HSEsol gives the (110) surface of Sc8C2O (C2/m) (5.6 Å film) a calculated band gap of 0.0 eV.
r²SCAN+SOC gives Ir₄PtCu (Amm2, No. 38) a calculated band gap of 0.0 eV.
HSE06 predicts that the (11-20) surface of Ba3As (R-3m) (6.9 Å film) has a calculated band gap of 0.0 eV.
HSE06 gives AgCu₆ (1 1 0) (Immm, No. 71) (d_slab = 4.2 Å) a calculated band gap of 0.0 eV.
HSE06 predicts that Rb (0 0 1) (I4/mmm, No. 139) (d_slab = 5.3 Å) has a calculated band gap of 0.0 eV. In the lab, bulk Rb (Im-3m) shows a band gap of 0 eV (a metal, no gap).
HSE06 gives the (010) surface of BaCu2P4 (Fddd) (12.6 Å film) a calculated band gap of 0.0 eV.
LDA predicts that WRuB₄ (112̄0) (P6̄m2, No. 187) (d_slab = 8.7 Å) has a calculated band gap of 0.0 eV.
AM05 gives a (0001) film of Mn2Bi3 (about 9 Å thick, with Ti for the outermost Mn) a calculated band gap of 0.0 eV.
r²SCAN predicts that SrMg4 (I4/m) has a calculated band gap of 0.0 eV.
PBEsol gives NbVCo₂ (1 1 0) (P4/mmm, No. 123) (d_slab = 7.8 Å) a calculated band gap of 0.0 eV.
r²SCAN+rVV10 predicts that NiSe (P-3m1) has a calculated band gap of 0.0 eV.
HSE06 predicts that Sc₃HfPd₄ (112̄0) (R3̄m, No. 166) (d_slab = 11.6 Å) has a calculated band gap of 0.0 eV.
HISS predicts that KNaGdTaO₅ (P4/nmm, No. 129) has a calculated band gap of 5.6 eV.
HISS gives Cu2CrS4 (P-42m) a calculated band gap of 1.4 eV.
MS0 predicts that Ag₇Cu₂ (C2/m, No. 12) has a calculated band gap of 0.0 eV.
HSE06 gives a 2D form of TaSnPtS₆ (Cm, No. 8) (2 ML) a calculated band gap of 0.0 eV.